Formula  Space group  Case  Theory  Remark  Result  experimental value
ordered Ta0.5Nb0.5Ge  P-6m2  -  r²SCAN  -  electronic density of states near the Fermi level (within about 0.2 eV) 0.852 states/eV per atom; mean carrier speed at the Fermi energy 3.887 10⁵ m/s; unscreened plasma energy averaged over polarisation directions 4.515 eV; Drude plasma frequency for light polarized in the basal plane 3.936 eV; c-axis Drude plasma frequency 5.492 eV; orientation-averaged ρλ product 11.40 10⁻¹⁶ Ω m²  -
NbZn2  Fd-3m  -  r²SCAN  -  mean atomic volume 14.7 Å3/atom  NbZn2 (P63/mmc): volume = 15.02 Å³/atom (diffraction)
BeHfSi  P63/mmc  -  PET-OMAD-S (machine-learned potential)  without LO-TO splitting  maximum zone-center phonon frequency (no LO-TO splitting) 695 1/cm  -
NaCl-type BaS  -  under biaxial strain of -0.5% in the (001) plane  r²SCAN+D3(BJ)  -  mean atomic volume 32.6 Å3/atom  unstrained BaS (Fm-3m): volume = 32.58 Å³/atom (diffraction)
ordered Mg0.5Zn0.5Te  P3m1  -  PET-OMat-S (machine-learned potential)  -  lowest optical phonon frequency at Γ (imaginary shown as negative) 37.12 1/cm; mean phonon thermal conductivity κ_ph at a temperature of 300 K 7.627 W m⁻¹ K⁻¹; basal-plane (⊥ c) lattice thermal conductivity at room temperature 7.660 W m⁻¹ K⁻¹; κ_L along the c axis at room temperature 7.561 W m⁻¹ K⁻¹; orientation-averaged phonon thermal conductivity at room temperature for isotopically pure material 7.884 W m⁻¹ K⁻¹  -
β-Sn  -  -  LDA  -  electronic density of states near the Fermi level (within about 0.2 eV) 0.472 states/eV per atom; mean carrier speed at the Fermi energy 12.83 10⁵ m/s  -
B2 MgAu  Pm-3m  -  r²SCAN  -  electron-phonon resistivity at 300 K 5.9 uOhm cm  -
Ag  Fm-3m  under 5 GPa  PBEsol  -  total EPC strength λ 0.109; electron mean free path λ (300 K) 58.64 nm  Ag (Fm-3m) at ambient pressure: electron–phonon coupling constant = 0.1 (point-contact (transport-like) lambda, free-electron model, point-contact spectroscopy)
perovskite KMgH3  -  uniaxial strain ε = -2.25% along [111]  PBEsol  -  hole conductivity effective mass (directional harmonic mean) 0.643 m0; G_H 35.38 GPa; VRH Young's modulus 81.80 GPa; uniaxial stress (tension positive) -2.101 GPa; ν (Hill average) 0.156  -
VN  P-62m  -  PBEsol  -  ρ_ab (phonon-limited, 300 K) 16.60 uOhm cm; phonon-limited resistivity along the c axis at room temperature 25.30 uOhm cm; total EPC strength λ 0.201; electron mean free path λ (300 K) 11.65 nm  VN (Fm-3m): resistivity = 86.2 μΩ cm (298 K, conductivity), electron–phonon coupling constant = 0.54 (by McMillan's formula, Coulomb parameter 0.11); VN (cubic (A1), Fm-3m): resistivity = 86 μΩ cm
Ag2InGe  P4/mmm  -  r²SCAN+rVV10+SOC  -  mean atomic volume 18.8 Å3/atom  -
CuAu-ordered InGaP2  P-4m2  +2% biaxial strain in the (001) plane  rSCAN  -  hole conductivity effective mass (directional harmonic mean) 0.200 m0; E_strain 6.699 meV atom⁻¹; mean in-plane normal stress in the tension-positive convention 2.235 GPa  -
HfTiC  R3m  -  LDA  -  electronic density of states near the Fermi level (within about 0.2 eV) 0.545 states/eV per atom; mean carrier speed at the Fermi energy 3.371 10⁵ m/s  -
wurtzite ZnS  P6_3mc  under biaxial strain of +0.75% in the (0001) plane  PBEsol  -  bulk modulus K 76 GPa  unstrained ZnS (P63mc): bulk modulus = 76 GPa (single crystal)
HfSiC2  P3m1  under biaxial strain of -0.8% in the (0001) plane  TASK  -  electron effective mass m* 0.34 m0  -
β-CoAl  -  uniaxial strain ε = +2% along [001]  EAM (force field)  -  E_strain 2.663 meV atom⁻¹; uniaxial stress (tension positive) 3.967 GPa  -
LiNi3H4  Pm-3m  -  PBEsol  -  electronic density of states near the Fermi level (within about 0.4 eV) 0.325 states/eV per atom; G_H 78.19 GPa; VRH Young's modulus 203.9 GPa; largest normal-mode wavenumber at the simulation cell's Brillouin-zone center 1221 1/cm; energy relative to the composition-weighted average of NiH and LiH in their Fm-3m forms -18.05 meV atom⁻¹; ν (Hill average) 0.304  -
BaSi  Cmcm  -  optB88-vdW  doubtful  mean carrier speed at the Fermi energy 3.017 10⁵ m/s  -
ordered MoAs0.5P0.5  P-6m2  -  PBEsol  -  electronic density of states near the Fermi level (within about 0.2 eV) 0.431 states/eV per atom; mean carrier speed at the Fermi energy 5.707 10⁵ m/s; G_H 128.8 GPa; VRH Young's modulus 323.3 GPa; single-crystal elastic constant C11 325.8 GPa; single-crystal elastic constant C12 125.0 GPa  -
TaB2  P6/mmm  lattice fixed to that of HfB2  PBE  -  lowest optical phonon frequency at Γ (imaginary shown as negative) 331.9 1/cm  -
Nowotny–Juza LiZnAs  -  under 4 GPa  PBEsol  without LO-TO splitting  maximum zone-center phonon frequency (no LO-TO splitting) 369 1/cm  -
rock-salt CaSe  Fm-3m  -  PBEsol  -  G_H 35.06 GPa; VRH Young's modulus 86.02 GPa; single-crystal elastic constant C11 119.7 GPa; single-crystal elastic constant C12 18.90 GPa; single-crystal elastic constant C44 27.41 GPa  -
Na3As-type Na3Sb  -  under biaxial strain of -1% in the (0001) plane  rSCAN  -  mean atomic volume 28.9 Å3/atom  unstrained Na3Sb (P63/mmc): volume = 29.48 Å³/atom (diffraction)
anatase TiO2  I41/amd  at 5 GPa  PET-OMAD-S (machine-learned potential)  without LO-TO splitting  maximum zone-center phonon frequency (no LO-TO splitting) 632 1/cm  TiO2 (anatase, I41/amd) at ambient pressure: highest zone-centre phonon = 639 cm⁻¹ (powder, Raman)